Calculated properties

## elemental silicon
GFN1-xTB (tight binding) results
empirically estimated Vickers hardness: 7.066 GPa
aggregate compressional wave velocity V_P: 8.307 km/s
polycrystalline shear wave velocity: 4.697 km/s
Debye temperature (elastic): 555.1 K
expt.: microindentation hardness = 1150 kgf/mm², longitudinal speed of sound = 9.04 km/s, transverse speed of sound = 5.33 km/s, Debye temperature = 625 K (diamond type)

## tetragonal Ba₂ZrSnO₆ (P4/mmm, tetragonal)
DFT-PBEsol results
m_e*: 0.31 m_0

## rhombohedral NiF3 (R-3c)
DFT (r2SCAN) results
volume per atom: 10.6 Å³ per atom

## rhombohedral LiAgCl₂ (R3̄m, rhombohedral)
PBE+D3(BJ) results
hole effective mass (harmonic mean over directions): 0.992 m_0
G_VRH: 13.67 GPa
Young's modulus (Voigt–Reuss–Hill average): 36.93 GPa
C11: 56.89 GPa
C12: 26.93 GPa

## hexagonal Pd₆GeSi₂ (P6̄2m, hexagonal), +1.5% strain applied along the [112̄0] axis
DFT (r2SCAN) results
DOS near E_F (about ±0.2 eV): 0.221 states/eV per atom
strain energy: 0.622 meV per atom
applied uniaxial stress (σ > 0 for tension): 0.926 GPa

## CsRbSn2Br6 (P4/mmm)
DFT-PBE results
m_e*: 0.14 m_0

## 2H-carborundum (P6₃mc, hexagonal)
PBE+D4 results
enthalpy of formation: -0.30 eV atom⁻¹
expt.: SiC (cubic, beta, F-43m): formation enthalpy = -65.3 kJ/mol (298.15 K)

## GaSb (Fm-3m)
DFT (r2SCAN) results
DOS near E_F (about ±0.2 eV): 0.551 states/eV per atom
average v_F: 11.65 10⁵ m/s

## monoclinic Ge₄SSeTe₂ (P2/m, monoclinic)
DFT-PBE results
lattice parameter a: 7.069 angstrom
b lattice parameter: 4.095 angstrom
lattice parameter c: 7.096 angstrom
crystallographic density D_x: 5.634 g/cm3
mean nearest-neighbour (NN) spacing: 2.842 angstrom
lattice angle β of the conventional cell: 109.5 degrees

## NbMo7N8 (P3m1)
PET-OMat-S (machine-learned potential) results
remark: without LO-TO splitting
top zone-centre optical mode: 604 cm⁻¹

## orthorhombic TaNbP₂ (Imm2, orthorhombic), uniaxial [010] strain of +4.5%, laterally clamped
DFT-PBEsol results
strain energy: 32.02 meV per atom
applied uniaxial stress (σ > 0 for tension): 14.30 GPa

## CrFeBr₆, 2D form, strained +0.8% along both in-plane axes
rSCAN results
remark: not the ground state
electron affinity χ: 6.02 eV

## orthorhombic NbTiO₄ (Pmn2₁, orthorhombic)
DFT (r2SCAN) results
crystallographic density D_x: 5.092 g/cm3
mean nearest-neighbour (NN) spacing: 1.970 angstrom
lattice parameter a: 2.962 angstrom
b lattice parameter: 9.497 angstrom
lattice parameter c: 4.748 angstrom
average distance from the Ti site to its 6 nearest neighbors: 1.977 angstrom

## perovskite-type GdRh₃B, -1.2% strain applied along the [001] axis
DFT-PBEsol results
DOS near E_F (about ±0.2 eV): 0.685 states/eV per atom
spin polarization P close to the Fermi level: 0.09 %
largest local spin magnetic moment μ_spin: 6.806 μ_B
strain energy: 2.130 meV per atom
applied uniaxial stress (σ > 0 for tension): -3.887 GPa

## KLaMg2O4 (P4/mmm), -3% biaxial strain in the (001) plane
PET-OMat-S (machine-learned potential) results
strain energy: 26.82 meV per atom
mean in-plane stress σ_∥ (positive = tensile): -10.01 GPa

## rhombohedral Si₃C₂ (R3m, rhombohedral), under biaxial strain of -1.5% in the (0001) plane
GFN1-xTB (tight binding) results
DOS near E_F (about ±0.2 eV): 0.217 states/eV per atom

## MgCdZn2S4 (P3m1), +1.5% biaxial strain in the (0001) plane, other dimensions held
DFT (r2SCAN) results
hole effective mass (harmonic mean over directions): 0.584 m_0
strain energy: 4.494 meV per atom
mean in-plane stress σ_∥ (positive = tensile): 2.139 GPa

## trigonal TiSn₃S₄Se₄ (P3m1, trigonal), under biaxial strain of -0.75% in the (0001) plane
GLLB-SC results
theoretical band gap: 0.59 eV

## ScVC2 (R-3m), +1.5% biaxial strain in the (0001) plane, other dimensions held
PET-MAD-S 1.6 (machine-learned potential) results
strain energy: 7.807 meV per atom
mean in-plane stress σ_∥ (positive = tensile): 7.729 GPa

## Hg2BiCl (R3m)
PW91+SOC results
theoretical direct gap E_g,dir: 0.481 eV

## MnCr2O4 (F-43m), +1% biaxial strain in the (001) plane
rigid-ion Morse (force field) results
strain energy: 1.142 meV per atom
mean in-plane stress σ_∥ (positive = tensile): 1.654 GPa

## monoclinic WSnS₂Te₂ (Cm, monoclinic)
PBE+D3(BJ) results
DOS near E_F (about ±0.4 eV): 0.362 states/eV per atom

## trigonal Pb₂Si₃C₃Sn₂ (P3m1, trigonal)
rev-vdW-DF2 results
crystallographic density D_x: 6.870 g/cm3
mean nearest-neighbour (NN) spacing: 2.167 angstrom
lattice parameter a: 3.245 angstrom
lattice parameter c: 20.46 angstrom
Pb-site bond distance averaged over the first neighbor shell: 3.126 angstrom

## monoclinic tin(IV) oxide (C2/m, monoclinic)
DFT (r2SCAN) results
volume per atom: 14.0 Å³ per atom
expt.: SnO2 (P42/mnm): volume = 11.91 Å³/atom (diffraction)